Computed values

- tetragonal Fe3Pd4Si [I4/mmm, #139]: PBEsol (remark: not the ground state) highest spin magnetic moment among all atomic sites 2.889 μB
- hexagonal NpCl3 [P63/m, #176]: PBEsol highest spin magnetic moment among all atomic sites 3.929 μB
- trigonal MgMoF6 [P-31c, #163], +1.6% (0001) biaxial strain: r2SCAN highest spin magnetic moment among all atomic sites 1.290 μB, total energy per atom referenced to zero strain 1.126 meV/atom, ⟨σ∥⟩ (tension positive) 0.865 GPa
- cubic Cs2InCrBr6 [Fm-3m, #225]: r²SCAN+SOC (remark: not the ground state) highest spin magnetic moment among all atomic sites 3.095 μB, max. abs. orbital moment on a single atom 0.012 μB
- monoclinic Li2NiBr5 [Cm, #8], (010) in-plane biaxial strain of +1.6%, no out-of-plane cell relaxation: HSE12 highest spin magnetic moment among all atomic sites 1.159 μB
- tetragonal CuZrF6 [I4/m, #87]: HSE06+D3(BJ) highest spin magnetic moment among all atomic sites 0.865 μB
- LaCrCl2F4 [I4/mmm], spins alternating (001) planes: r²SCAN+rVV10 highest spin magnetic moment among all atomic sites 2.530 μB, total energy with respect to the ferromagnetically initialized calculation 1.35 meV per Cr atom
- rhombohedral GdOH [R-3m, #166], (0001) in-plane biaxial strain of +3%, no out-of-plane cell relaxation: mTASK highest spin magnetic moment among all atomic sites 6.780 μB
- tetragonal EuOBr [P4/nmm, #129], +2.4% [001] uniaxial strain: MGGAC highest spin magnetic moment among all atomic sites 5.907 μB
- trigonal Rb3ErV2O8 [P-3m1, #164], +2.4% (11-20) biaxial strain: r2SCAN (remark: not the ground state) highest spin magnetic moment among all atomic sites 2.927 μB
- tetragonal BaPbUCoO6 [I-4m2, #119]: r2SCAN highest spin magnetic moment among all atomic sites 2.508 μB
- tetragonal Sc5Co4In [P4/mmm, #123]: mBEEF highest spin magnetic moment among all atomic sites 1.159 μB
- trigonal CsRbMgCrH6 [P3m1, #156], AFM, alternating (10-10) planes: PBEsol highest spin magnetic moment among all atomic sites 1.491 μB, total energy with respect to the ferromagnetically initialized calculation 1.85 meV per Cr atom
- tetragonal Sr2RuMnO6 [P4/mbm, #127]: HSE06 highest spin magnetic moment among all atomic sites 3.496 μB
- triclinic C10H6Cl2CuI4N2 [P-1, #2]: rVV10 highest spin magnetic moment among all atomic sites 0.511 μB
- triclinic K3MnSi2O7 [P-1, #2]: PBE+U highest spin magnetic moment among all atomic sites 3.860 μB
- cubic TbNiBi [F-43m, #216]: LDA+U highest spin magnetic moment among all atomic sites 5.941 μB
- orthorhombic CaV2O5 [Pmmn, #59]: PBEsol (remark: not the ground state) highest spin magnetic moment among all atomic sites 0.947 μB
- rhombohedral KGdTe2 [R-3m, #166]: ωB97X highest spin magnetic moment among all atomic sites 6.861 μB
- monoclinic H4CoO2F2 [C2/m, #12]: vdW-DF highest spin magnetic moment among all atomic sites 2.685 μB
- tetragonal Cs2MoOCl5 [I4mm, #107]: MGGAC highest spin magnetic moment among all atomic sites 0.886 μB
- orthorhombic Cu2CdSnO4 [Imm2, #44]: r2SCAN (remark: not the ground state) highest spin magnetic moment among all atomic sites 0.603 μB
- rhombohedral NaLi2CrF6 [R-3, #148]: r2SCAN highest spin magnetic moment among all atomic sites 2.850 μB
- cubic ordered K0.5Rb0.5UO3 [Fm-3m, #225], +1% [111] uniaxial strain: HSE06 highest spin magnetic moment among all atomic sites 0.875 μB
- tetragonal NdSb2O4Cl [P4/mmm, #123]: BEEF-vdW highest spin magnetic moment among all atomic sites 2.863 μB
- orthorhombic LaFeO3 [Imma, #74]: vdW-DF-C09 highest spin magnetic moment among all atomic sites 3.584 μB [measured: LaFeO3 (orthorhombic perovskite, Pnma): ordered moment = 4.6 μB (for Fe)]
- MnNiV2O7 [C2], -4.5% uniaxial strain along [001], other dimensions held: r²SCAN+rVV10 (remark: not the ground state) highest spin magnetic moment among all atomic sites 4.082 μB
- 2H delafossite CuCrO2, AFM ↑↑↓↓: DD-PBE0 highest spin magnetic moment among all atomic sites 2.860 μB [measured: CuCrO2 (R-3m): ordered moment = 2.8 μB (single crystal, for Cr, 5 K, neutron diffraction)]
- trigonal MnZnS2 [P3m1, #156], AFM, alternating (10-11) planes: PBEsol highest spin magnetic moment among all atomic sites 3.991 μB, ΔE vs. FM start -253.0 meV per Mn atom
- NiSeO4 [Cmcm]: r2SCAN (remark: not the ground state) highest spin magnetic moment among all atomic sites 1.709 μB
- orthorhombic BaCu3O4 [Cmmm, #65], uniaxially strained by +2.25% along [001], zero transverse strain: LDA (remark: doubtful) highest spin magnetic moment among all atomic sites 0.000 μB
- rhombohedral InGaCrAlO6 [R3, #146], 120° spin spiral: PBEsol+U highest spin magnetic moment among all atomic sites 2.892 μB, ΔE relative to the FM-initialised state 0.497 meV per Cr atom